{"compound": "TiPt3Cu2", "space_group": "Cmmm", "method": "HISS+SOC", "mean density of states in a window of roughly ±0.2 eV centred on EF [states/eV per atom]": 0.264}
{"compound": "delta-Pd₂Al₃", "system": "uniaxial strain ε = -1% along [11̄00]", "method": "DFT (r2SCAN)", "mean density of states in a window of roughly ±0.2 eV centred on EF [states/eV per atom]": 0.212, "strain energy per atom [meV per atom]": 0.935, "tension-positive uniaxial stress [GPa]": -1.884}
{"compound": "Li₃Sn", "space_group": "Fm3̄m, cubic", "method": "DFT-PBEsol", "mean density of states in a window of roughly ±0.2 eV centred on EF [states/eV per atom]": 0.322, "average electron speed at the Fermi level [10⁵ m/s]": 8.212, "shear modulus (VRH average) [GPa]": 21.18, "polycrystalline Young's modulus (Hill) [GPa]": 51.67, "c11 [GPa]": 42.04, "c12 [GPa]": 25.05}
{"compound": "EuNiSi₃", "space_group": "I4mm, tetragonal", "method": "BEEF-vdW", "mean density of states in a window of roughly ±0.2 eV centred on EF [states/eV per atom]": 0.439, "spin polarisation near the Fermi level [%]": 35.52, "largest atomic spin magnetic moment [μ_B]": 6.468}
{"compound": "Sc₃NiCu₂Al₃", "space_group": "P6̄2m, hexagonal", "method": "DFT-PBEsol", "mean density of states in a window of roughly ±0.2 eV centred on EF [states/eV per atom]": 0.567}
{"compound": "CoAl₅", "space_group": "P6̄2m, hexagonal", "method": "DFT (r2SCAN)", "mean density of states in a window of roughly ±0.2 eV centred on EF [states/eV per atom]": 0.651}
{"compound": "hcp Ni", "space_group": "P6₃/mmc, hexagonal", "system": "under uniaxial strain of +3% in the [0001] direction, other dimensions fixed", "method": "DFT (LDA)", "mean density of states in a window of roughly ±0.2 eV centred on EF [states/eV per atom]": 1.988, "average electron speed at the Fermi level [10⁵ m/s]": 2.181, "spin polarisation near the Fermi level [%]": -81.74, "largest atomic spin magnetic moment [μ_B]": 0.625, "experiment": "unstrained Ni (Fm-3m): ordered moment 0.62 μB (for Ni, neutron scattering)"}
{"compound": "Sc3Ni2Zn", "space_group": "P4/mmm", "method": "r²SCAN-L", "mean density of states in a window of roughly ±0.2 eV centred on EF [states/eV per atom]": 0.675}
{"compound": "Ti₅Cu₃Al₂", "space_group": "P3m1, trigonal", "method": "DFT (LDA)", "mean density of states in a window of roughly ±0.2 eV centred on EF [states/eV per atom]": 0.827}
{"compound": "Sc5RhPd4", "space_group": "P4/mmm", "system": "+2% biaxial strain in the (100) plane", "method": "LAK", "mean density of states in a window of roughly ±0.2 eV centred on EF [states/eV per atom]": 0.571}
{"compound": "Hf₂Nb₃MoC₄", "space_group": "P3m1, trigonal", "method": "DFT (r2SCAN)", "remark": "doubtful: the average over energy may be far from the value at the Fermi level itself, and can even change the other way", "mean density of states in a window of roughly ±0.2 eV centred on EF [states/eV per atom]": 0.663}
{"compound": "SnTi2S2Se4", "space_group": "P3m1", "method": "rev-vdW-DF2", "mean density of states in a window of roughly ±0.2 eV centred on EF [states/eV per atom]": 0.201}
{"compound": "In₃Sn₄", "space_group": "C2/m, monoclinic", "method": "OFR2", "mean density of states in a window of roughly ±0.2 eV centred on EF [states/eV per atom]": 0.521}
{"compound": "AgIn₅", "space_group": "Cmmm, orthorhombic", "method": "DFT (r2SCAN)", "mean density of states in a window of roughly ±0.2 eV centred on EF [states/eV per atom]": 0.406}
{"compound": "Nb₂Co₄Al₃", "space_group": "P3̄m1, trigonal", "method": "hybrid DFT (HSE06)", "mean density of states in a window of roughly ±0.2 eV centred on EF [states/eV per atom]": 0.352, "spin polarisation near the Fermi level [%]": 13.02, "largest atomic spin magnetic moment [μ_B]": 1.734}
{"compound": "ordered In₀.₅Al₀.₅BP₂", "space_group": "P3m1, trigonal", "system": "biaxially strained by -4.5% in the (0001) plane, cell otherwise fixed", "method": "hybrid DFT (HSE06)", "mean density of states in a window of roughly ±0.2 eV centred on EF [states/eV per atom]": 0.132}
{"compound": "Y₂Ni₂Ga₃", "space_group": "C2/m, monoclinic", "system": "shear strain of +1.5% between the [010] and [001] directions", "method": "DFT (r2SCAN)", "mean density of states in a window of roughly ±0.2 eV centred on EF [states/eV per atom]": 0.681, "strain energy per atom [meV per atom]": 0.901, "τ [GPa]": 1.119}
{"compound": "Nb₂Ti₃Mo₄", "space_group": "P3̄m1, trigonal", "method": "vdW-DF-cx", "mean density of states in a window of roughly ±0.2 eV centred on EF [states/eV per atom]": 1.099}
{"compound": "Ti₄AlC₂Se", "space_group": "P6̄m2, hexagonal", "method": "DFT-PBEsol", "mean density of states in a window of roughly ±0.2 eV centred on EF [states/eV per atom]": 0.259}
{"compound": "TiSe₃", "space_group": "Cmcm, orthorhombic", "system": "(010) biaxial strain, ε = +1.2%", "method": "GFN1-xTB (tight binding)", "mean density of states in a window of roughly ±0.2 eV centred on EF [states/eV per atom]": 0.212, "strain energy per atom [meV per atom]": 1.904, "direction-averaged in-plane stress σip (positive for tension) [GPa]": 1.484}
{"compound": "Ta₃Nb₂Ru₃", "space_group": "Cmmm, orthorhombic", "method": "WC", "mean density of states in a window of roughly ±0.2 eV centred on EF [states/eV per atom]": 0.722}
{"compound": "CaPt2GaPb", "space_group": "P4/nmm", "system": "-2.4% biaxial strain in the (001) plane, other dimensions held", "method": "DFT-PBEsol", "mean density of states in a window of roughly ±0.2 eV centred on EF [states/eV per atom]": 0.453, "direction-averaged in-plane stress σip (positive for tension) [GPa]": -5.236}
{"compound": "TiW2Ge2", "space_group": "P4/mbm", "method": "DFT (r2SCAN)", "mean density of states in a window of roughly ±0.2 eV centred on EF [states/eV per atom]": 0.621}
{"compound": "AgNiO₂", "space_group": "C2/c, monoclinic", "method": "MS-PBEl", "mean density of states in a window of roughly ±0.2 eV centred on EF [states/eV per atom]": 0.163, "spin polarisation near the Fermi level [%]": 99.73, "largest atomic spin magnetic moment [μ_B]": 0.896, "experiment": "AgNiO2 (2H delafossite, charge-ordered tripled cell, P6322): ordered moment 1.552 μB (for Ni, 4 K, neutron powder diffraction)"}